GGA-PBEsol run on layered perovskite La2Ti2O7 (P21) finished: atomic volume = 12.5 Å³/atom; vs measured: volume 12.65 Å³/atom (diffraction)
HSE run on Cs2CuCl4 (Pnma) finished: formation energy = -1.56 eV per atom